PdTl2 [I4/mmm] | r2SCAN meta-GGA | E<sub>f</sub>: -0.07 eV/atom
PtGe<sub>15</sub>O<sub>32</sub> [C2] | r²SCANh | E<sub>f</sub>: -1.72 eV/atom
K<sub>3</sub>Mo<sub>4</sub>O<sub>12</sub> [R-3] | HSE06 hybrid DFT | V/N: 19.1 Å^3/atom
Mg<sub>8</sub>Zn<sub>8</sub>Sn<sub>7</sub>Ge<sub>9</sub>AsN<sub>31</sub> [P1] | HSEsol | E<sub>f</sub>: -0.38 eV/atom
Cu3Mg5TaN6 [C2] | r2SCAN meta-GGA | elastic shear modulus: 20 GPa | E: 55 GPa
Nb<sub>4</sub>ZnC<sub>3</sub> [P6<sub>3</sub>/mmc] | r2SCAN meta-GGA | bulk modulus B<sub>0</sub>: 219 GPa
In17PaMo2TcO36 [P1] | HSE06 hybrid DFT | theoretical band-gap energy: 2.29 eV
Ta3C2Sb2 [R-3m] | r2SCAN meta-GGA | density: 10.93 g/cc | formation energy ΔE<sub>cp</sub> relative to the most competing phases: 89 meV atom⁻¹ | cohesive energy (E<sub>coh</sub>): 6.73 eV/atom | density of states at the Fermi level: 0.37 per eV per atom
NpAl<sub>3</sub> [Pm-3m] | r2SCAN meta-GGA | V/N: 19.4 Å^3/atom
Pb<sub>2</sub>Si<sub>15</sub>O<sub>32</sub> [P1] | r2SCAN meta-GGA | V/N: 15.6 Å^3/atom
Li<sub>4</sub>Ca<sub>4</sub>Si<sub>2</sub>S<sub>5</sub> [P-3m1] | r2SCAN meta-GGA | density: 2.26 g/cc | formation energy ΔE<sub>cp</sub> relative to the most competing phases: 14 meV atom⁻¹ | cohesive energy (E<sub>coh</sub>): 4.25 eV/atom
Ca15MgIn31AlO64 [R3m] | r2SCAN meta-GGA | density: 5.52 g/cc | formation energy ΔE<sub>cp</sub> relative to the most competing phases: 29 meV atom⁻¹ | cohesive energy (E<sub>coh</sub>): 4.86 eV/atom
silver subfluoride (Ag<sub>2</sub>F) | r2SCAN meta-GGA | E<sub>f</sub>: -0.85 eV/atom [expt.: formation enthalpy -211 kJ/mol (298.15 K)]
La16AgBiIn14O48 [P1] | r²SCANh | theoretical band-gap energy: 1.70 eV
NiSn [Cmcm] | r2SCAN meta-GGA | bulk modulus B<sub>0</sub>: 124 GPa
β-BaZn<sub>2</sub>As<sub>2</sub> [I4/mmm] | the study of doping limits (r²SCAN+rVV10, against HSE06's band edges) | p-type doping limit above the VBM: -1.01 eV | n-type doping limit (E<sub>CBM</sub> − E<sub>F</sub>): -0.42 eV
Ni2B [I4/mcm] | r2SCAN meta-GGA | V/N: 8.5 Å^3/atom [expt.: volume 8.82 Å³/atom (diffraction)]
CuSi<sub>2</sub>P<sub>3</sub> [Cmc2<sub>1</sub>] | HSE06+D3 | theoretical min. direct gap: 1.65 eV | density: 3.40 g/cc | formation energy ΔE<sub>cp</sub> relative to the most competing phases: 9 meV atom⁻¹
Co<sub>4</sub>Pt<sub>20</sub>SiP<sub>3</sub> [P4/mmm] | r2SCAN meta-GGA | elastic shear modulus: 85 GPa | E: 227 GPa
Li<sub>2</sub>CdSiTe<sub>3</sub>Se [Cm] | HSE06+D3 | magnetic moment per atom: 0.00 μB per atom
LiCrTe2 [P-3m1] | r2SCAN meta-GGA | magnetic moment per atom: 0.00 μB per atom
Sn5O6 [P21/c] | r²SCAN+rVV10 | density: 6.05 g/cc | formation energy ΔE<sub>cp</sub> relative to the most competing phases: 38 meV atom⁻¹ | cohesive energy (E<sub>coh</sub>): 4.69 eV/atom
Pb<sub>7</sub>InTe<sub>8</sub> [Fm-3m] | r²SCAN+rVV10 | bulk modulus B<sub>0</sub>: 45 GPa
Rh<sub>7</sub>Ga<sub>2</sub>As<sub>3</sub> [R-3m] | r²SCAN+rVV10 | E<sub>f</sub>: -0.50 eV/atom